At the PET-OMat-S (machine-learned potential) level, Co$_{3}$NiCu$_{3}$Ag in P$\bar{6}$m2 shows a Hill shear modulus of 58.36 GPa, a modulus of elasticity (Hill average) of 155.3 GPa, an elastic stiffness constant C$_{11}$ of 243.5 GPa, an elastic stiffness constant C$_{12}$ of 121.6 GPa, an elastic stiffness constant C$_{13}$ of 93.50 GPa and an elastic stiffness constant C$_{33}$ of 269.1 GPa.
At the PBE level, magnesium germanium nitride in R3m shows a Hill shear modulus of 68.50 GPa, a modulus of elasticity (Hill average) of 174.5 GPa, an elastic stiffness constant C$_{11}$ of 243.5 GPa, an elastic stiffness constant C$_{12}$ of 85.73 GPa, an elastic stiffness constant C$_{13}$ of 52.66 GPa and an elastic stiffness constant C$_{33}$ of 286.1 GPa.
At the MACE-MPA-0 (machine-learned potential) level, Fe2Pt3Ni3 in P4mm shows a Hill shear modulus of 97.09 GPa, a modulus of elasticity (Hill average) of 254.6 GPa, an elastic stiffness constant C$_{11}$ of 318.6 GPa, an elastic stiffness constant C$_{12}$ of 171.6 GPa, an elastic stiffness constant C$_{13}$ of 182.8 GPa and an elastic stiffness constant C$_{33}$ of 307.4 GPa.
Measurements on SrTiO3 (Pm-3m) find a shear modulus of 116.78 GPa (perovskite, cubic, 298 K, Hill average of single-crystal constants, ultrasonic pulse), a Young's modulus of 267 GPa, a C11 of 322 GPa (cubic perovskite, resonant ultrasound spectroscopy), a C12 of 104 GPa (cubic perovskite, resonant ultrasound spectroscopy) and a C44 of 127 GPa (cubic). At the BLYP level, tausonite (strontium titanium trioxide) shows a Hill shear modulus of 107.8 GPa, a modulus of elasticity (Hill average) of 265.7 GPa, an elastic stiffness constant C$_{11}$ of 305.0 GPa, an elastic stiffness constant C$_{12}$ of 95.94 GPa and an elastic stiffness constant C$_{44}$ of 110.0 GPa.
According to PET-MAD-S 1.6+D3(BJ) (machine-learned potential), ordered RuGe$_{0.25}$Si$_{0.75}$ in R3 has a Hill shear modulus of 73.50 GPa, a modulus of elasticity (Hill average) of 192.2 GPa, an elastic stiffness constant C$_{11}$ of 276.8 GPa, an elastic stiffness constant C$_{12}$ of 116.5 GPa, an elastic stiffness constant C$_{13}$ of 105.1 GPa and an elastic stiffness constant C$_{33}$ of 289.8 GPa.
According to GFN1-xTB (tight binding), SnSi$_{5}$Ge$_{6}$ in P3m1 has a Hill shear modulus of 33.57 GPa, a modulus of elasticity (Hill average) of 87.17 GPa, an elastic stiffness constant C$_{11}$ of 120.0 GPa, an elastic stiffness constant C$_{12}$ of 49.67 GPa, an elastic stiffness constant C$_{13}$ of 43.71 GPa and an elastic stiffness constant C$_{33}$ of 134.9 GPa.
At the WC level, hexagonal trilithium antimonide shows a Hill shear modulus of 25.84 GPa, a modulus of elasticity (Hill average) of 60.05 GPa, an elastic stiffness constant C$_{11}$ of 77.96 GPa, an elastic stiffness constant C$_{12}$ of 15.72 GPa and an elastic stiffness constant C$_{13}$ of 1.29 GPa.
According to PET-OMat-S+D3(BJ) (machine-learned potential), GaAlP2 in R3m (on the lattice of GaAlAs2) has a Hill shear modulus of 45.07 GPa, a modulus of elasticity (Hill average) of 102.5 GPa, an elastic stiffness constant C$_{11}$ of 113.1 GPa, an elastic stiffness constant C$_{12}$ of 17.47 GPa, an elastic stiffness constant C$_{13}$ of 10.83 GPa and an elastic stiffness constant C$_{33}$ of 119.8 GPa.
According to MACE-MPA-0+D3(BJ) (machine-learned potential), ordered InSe$_{0.75}$S$_{0.25}$ in P3m1 has a Hill shear modulus of 16.05 GPa, a modulus of elasticity (Hill average) of 41.29 GPa, an elastic stiffness constant C$_{11}$ of 71.14 GPa, an elastic stiffness constant C$_{12}$ of 27.38 GPa, an elastic stiffness constant C$_{13}$ of 13.20 GPa and an elastic stiffness constant C$_{33}$ of 48.99 GPa.
When SiO2 (P41212) is measured, the shear modulus is 39.1 GPa (single crystal, Brillouin scattering), the Young's modulus is 65.2 GPa (Hill average of Brillouin-scattering elastic constants), the C11 is 59.4 GPa (single crystal, Brillouin scattering), the C12 is 3.8 GPa (single crystal, Brillouin scattering) and the C13 is -4.4 GPa (single crystal, Brillouin scattering). According to PBEsol, low cristobalite (silicon(IV) oxide) has a Hill shear modulus of 39.76 GPa, a modulus of elasticity (Hill average) of 61.28 GPa, an elastic stiffness constant C$_{11}$ of 52.38 GPa, an elastic stiffness constant C$_{12}$ of 3.07 GPa and an elastic stiffness constant C$_{13}$ of -7.09 GPa.
At the PET-OMAD-S (machine-learned potential) level, ordered GaAs$_{0.8}$Sb$_{0.2}$ in I$\bar{4}$m2 shows a Hill shear modulus of 35.29 GPa, a modulus of elasticity (Hill average) of 88.21 GPa, an elastic stiffness constant C$_{11}$ of 112.3 GPa, an elastic stiffness constant C$_{12}$ of 21.02 GPa, an elastic stiffness constant C$_{13}$ of 42.93 GPa and an elastic stiffness constant C$_{33}$ of 90.69 GPa.
According to LDA, CuGaBr4 in C2/m has a Hill shear modulus of 15.73 GPa, a modulus of elasticity (Hill average) of 41.08 GPa and a Poisson's ratio (Hill) of 0.306.
In experiments on Ru (P63/mmc), the shear modulus is 172.6 GPa and the Young's modulus is 430 GPa. In experiments on Ru (hcp, P63/mmc), the Poisson's ratio is 0.25. According to GFN1-xTB (tight binding), face-centered cubic elemental ruthenium has a Hill shear modulus of 151.5 GPa, a modulus of elasticity (Hill average) of 367.8 GPa, an elastic stiffness constant C$_{11}$ of 347.4 GPa, an elastic stiffness constant C$_{12}$ of 148.1 GPa, an elastic stiffness constant C$_{44}$ of 200.6 GPa and a Poisson's ratio (Hill) of 0.214.
At the PET-OMAD-S (machine-learned potential) level, ordered Sn$_{0.25}$Ge$_{0.75}$S in Cm shows a Hill shear modulus of 22.95 GPa and a modulus of elasticity (Hill average) of 55.83 GPa.
In experiments on AlN (P63mc), the shear modulus is 131 GPa, the Young's modulus is 308 GPa (hexagonal, ceramic), the C11 is 410 GPa, the C12 is 145 GPa (wurtzite), the C13 is 100 GPa (wurtzite, 300 K) and the C33 is 395 GPa (wurtzite). At the PET-MAD-S 1.6 (machine-learned potential) level, aluminium nitride shows a Hill shear modulus of 126.9 GPa, a modulus of elasticity (Hill average) of 312.2 GPa, an elastic stiffness constant C$_{11}$ of 380.2 GPa, an elastic stiffness constant C$_{12}$ of 118.2 GPa, an elastic stiffness constant C$_{13}$ of 95.08 GPa and an elastic stiffness constant C$_{33}$ of 360.8 GPa.
In the lab, BaSnO3 (Pm-3m) shows a shear modulus of 99.9 GPa (ceramic, 298 K, 95% dense) and a Young's modulus of 244 GPa (cubic, ceramic). At the PBE level, cubic perovskite barium metastannate shows a Hill shear modulus of 88.78 GPa, a modulus of elasticity (Hill average) of 217.7 GPa, an elastic stiffness constant C$_{11}$ of 247.1 GPa, an elastic stiffness constant C$_{12}$ of 74.97 GPa and an elastic stiffness constant C$_{44}$ of 90.65 GPa.